DFT results

Calculations on Li2HfO3 (C2/c) with HSE06@PBE yield a calculated band-gap energy of 6.25 eV. Calculations on the (10-10) surface of PdTe2 (P-3m1) (17.7 Å film) with GGA-PBE yield a surface energy γ of 0.38 J m-2. Calculations on a W2MoSi6(001) slab (Fmmm, no. 69) (13.6 Å film) with rev-vdW-DF2 yield a work function Φ of 4.60 eV. Calculations on ScTaRuFe (P4mm, no. 99) with RPBE yield a total magnetic moment per atom of 0.03 Bohr magnetons per atom. With HSE06@PBE, we obtain for a sheet of WSTe (P-3m1, no. 164) (2 layers) an IP of 3.75 eV. Calculations on a Nb2Cr2CN(110) slab (P4mm, no. 99) (6.4 Å film) with GGA-PBE (remark: doubtful) yield a work function Φ of 3.77 eV. Calculations on HfSi2N4 (Pm, no. 6) with GGA-PBEsol yield an atomic volume of 12.2 Å3/atom. Calculations on LiSrCa3GaAs4 (Cm, no. 8) with PET-OMat-S (machine-learned potential) yield a ΔH_f of -1.00 eV per atom. With GGA-PBEsol, we obtain for the (110) surface of Ni2AuSn (Fm-3m) (8.6 Å film) a density of states N(E) averaged over approximately E_F ± 0.2 eV of 0.632 states/eV per atom. With r²SCAN, we obtain for a ruthenium disulphide(001) slab (Pnnm, no. 58) (9.0 Å film) a surface energy γ of 1.59 J m-2. With PET-OMat-S (machine-learned potential), we obtain for Na2Au2PbGe (Cm, no. 8) an atomic volume of 23.7 Å3/atom. Calculations on a sheet of alpha-GeSe (Pnma) (2 layers) with rSCAN yield an electron affinity of 3.55 eV. When GeSe (Pnma) is measured, the electron affinity is 4.27 eV (ionisation energy less the band gap). With GGA-PBEsol, we obtain for Ga substituting for Ge (Ga_Ge) in WGeSi (I4mm, no. 107) (1 in 9) a ΔE_sub of -0.11 eV. Calculations on Hf substituting for Zr (Hf_Zr) in Zr2CSe (R-3m, no. 166) (1 in 14) with GGA-PBEsol (remark: doubtful) yield a density of states N(E) averaged over approximately E_F ± 0.4 eV of 0.311 states/eV per atom. Calculations on a (10-10) film of La (about 10 Å thick, with Y for the outermost La) with GGA-PBEsol yield an avg. NN distance r_NN of 3.463 Å, a geometric thickness (center to center of the outermost atoms) of 6.786 Å and a substituent–host nearest-neighbor distance in the film of 3.523 Å. Calculations on a LuCoMnSi2(100) slab (I-4m2, no. 119) (5.8 Å film) with PET-OMat-S (machine-learned potential) yield a surface energy γ of 1.99 J m-2. Calculations on a KFe2As2(101) slab (I4/mmm, no. 139) (7.1 Å film) with RPBE yield a total magnetic moment per atom of 0.62 Bohr magnetons per atom. With GGA-PBE, we obtain for a Ca4AsSbO(100) slab (I4mm, no. 107) (6.8 Å film) a work function Φ of 3.44 eV. With optB88-vdW, we obtain for Nb2AsP (Imm2, no. 44) (remark: doubtful) a density of states N(E) averaged over approximately E_F ± 0.2 eV of 0.208 states/eV per atom and an average Fermi velocity of 2.921 10⁵ m/s. With LDA, we obtain for the (110) surface of B2 NiAl (Pm-3m) (6.0 Å film) (remark: doubtful: the k-mesh, or the interpolation on it, may be too coarse) a density of states N(E) averaged over approximately E_F ± 0.2 eV of 0.455 states/eV per atom. With r2SCAN+D3(BJ), we obtain for ZnInAlO4 (R3m, no. 160) a ΔH_f of -2.32 eV per atom. With WC, we obtain for a neutral Co-site vacancy (V_Co) in shandite-type Co3Sn2S2 (28-atom cell) a total magnetic moment per cell of 0.962 μ_B and a max. atomic spin moment m_s of 0.168 μ_B. With GGA-PBEsol, we obtain for a rocksalt hafnium mononitride(001) slab (Fm-3m, no. 225) (6.7 Å film) a work function Φ of 2.30 eV. Measurements on HfN (Fm-3m) find a work function of 3.7 eV. Calculations on the (11-20) surface of γ-MoC (P-6m2) (7.2 Å film) with r²SCAN yield a density of states N(E) averaged over approximately E_F ± 0.2 eV of 0.414 states/eV per atom. With LDA, we obtain for a neutral Sn-site vacancy (V_Sn) (site 3 of 4) in SiSn (P1, no. 1) (32-atom cell, Si-rich) an E_form of 1.25 eV. Calculations on CuPt-ordered InAlP2 (R3m) with r²SCAN (remark: doubtful: it includes the strain energy of another functional's geometry) yield a ΔH_f of -0.53 eV per atom. With r2SCAN+rVV10, we obtain for a sheet of In2AsBi a density of states N(E) averaged over approximately E_F ± 0.4 eV of 0.242 states/eV per atom. Calculations on a neutral N-site vacancy (V_N) (site 1 of 8) in GeSi5N8 (Pm, no. 6) (28-atom cell) with HSE03 yield a calculated widest band gap in the vicinity of the Fermi level of 1.777 eV, a calculated highest occupied to lowest unoccupied eigenvalue gap of 0.771 eV, a total magnetic moment per cell of 0.999 μ_B and a max. atomic spin moment m_s of 0.226 μ_B. With GGA-PBE, we obtain for a (110) film of niobium(IV) carbide (about 13 Å thick) a calculated band-gap energy of 0.00 eV. With GGA-PBEsol, we obtain for a GaAlP2(11-20) slab (P3m1, no. 156) (9.6 Å film) an IP of 5.62 eV. Calculations on the neutral Ba self-interstitial (Ba_i) in ThCr2Si2-type BaRu2As2 (25-atom cell) with GGA-PBE yield a maximum host-atom displacement Δr_max of 0.904 Å. Calculations on B substituting for Si (B_Si) (site 4 of 8) in SnGe3Si8 (P3m1, no. 156) (1 in 24) with GGA-PBE yield an a of 3.945 Å, a length of lattice vector c of 19.42 Å, an average distance from the dopant site to its 4 nearest neighbors of 2.111 Å and a change in cell volume per atom of -2.659 %.